Simulation summary

In the lab, P2O5 (Pnma) shows a volume of 11.69 Å³/atom (diffraction). At the r²SCAN+rVV10 level, o'-phosphoric anhydride (Pnma, #62) shows an average volume per atom of 11.3 Å3/atom.

At the r²SCAN+rVV10 level, stephanite (Ag<sub>5</sub>S<sub>4</sub>Sb) shows a magnetic moment of 0.00 Bohr magnetons per atom.

According to r2SCAN meta-GGA, the (111) surface of Ta11WSi24 (C2) has a surface energy of 2.07 J m⁻².

At the DD-r²SCANH with spin-orbit coupling level, Cu<sub>2</sub>GeSe<sub>4</sub>Sr (Ama2, #40) shows an energy by which the lowest direct gap exceeds the band gap with the DD-r2SCANH functional of 0.14 eV.

At the a hydrogen-like model (on r²SCAN+rVV10's band mass) level, interstitial Zn in SrSbSe2F (P4/nmm) (remark: a hydrogen-like estimate) shows a donor CTL below the CB minimum of 0.00 eV and a deepest defect energy level (above the VBM or below the CBM, whichever is closer) of 0.00 eV.

At the r²SCAN+U level, the (011) surface of Zn2Ni11O13 (Immm) shows a surface energy of 1.31 J m⁻².

At the r2SCAN meta-GGA level, CoSb<sub>4</sub>SnTi<sub>10</sub> (I422, #97) shows a maximum local magnetic moment of 1.57 μ_B, a magnetisation μ<sub>0M</sub> of 0.07 T, a magnitude of the spin polarization at the Fermi level of 13 % and a lowest energy among non-FM spin configurations, referenced to FM of 8 meV per magnetic atom.

According to r²SCAN+rVV10, Mg<sub>5</sub>Rh<sub>3</sub> (I4/mmm, #139) has a crystal density of 5.67 g cm⁻³, an energy above the lowest-energy combination of other phases of 22 meV per atom, a cohesive energy E<sub>c</sub> of 3.71 eV per atom and an electronic DOS g(E<sub>F</sub>) of 0.28 per eV per atom.

According to HSE06 hybrid DFT, Ge<sub>2</sub>Te<sub>3</sub> (C2/c, #15) has a computed lowest direct bandgap of 1.34 eV.

At the r2SCAN meta-GGA level, Au<sub>2</sub>Ti (I4/mmm, #139) (no spin) shows a ΔE<sub>f</sub> of -0.46 eV per atom.

According to r²SCAN+rVV10, a (01-11) slab of La<sub>2</sub>O<sub>2</sub>Se (lanthanum oxyselenide) (P-3m1, #164) has an ionization energy of 4.71 eV.

According to HSEsol, HfO<sub>4</sub>V (P2/c, #13) has a computed VBM–CBM gap of 2.63 eV.